Zr2AlC MAX phase (P63/mmc): calculated and measured properties

### Lattice constant c
| source | value | notes |
|---|---|---|
| lab | 14.57 Å | powder XRD |
| lab | 14.56 Å | - |
| PBE | 14.61 Å | calculated |
| LDA | 14.39 Å | calculated |
| r2SCAN | 14.59 Å | calculated |
| PBEsol | 14.52 Å | calculated |

### Density
| source | value | notes |
|---|---|---|
| lab | 5.3 g/cm³ | theoretical density from lattice parameters |
| PBEsol | 5.406 g/cm³ | calculated |
| r2SCAN+rVV10 | 5.32 g/cm³ | calculated |
| r2SCANh | 5.31 g/cm³ | calculated |
| r2SCAN | 5.29 g/cm³ | calculated |
| LDA | 5.518 g/cm³ | calculated |
| PBE | 5.277 g/cm³ | calculated |

### Lattice constant a
| source | value | notes |
|---|---|---|
| lab | 3.323 Å | powder XRD |
| lab | 3.32 Å | - |
| PBEsol | 3.29 Å | calculated |
| LDA | 3.27 Å | calculated |
| PBE | 3.319 Å | calculated |
| r2SCAN | 3.319 Å | calculated |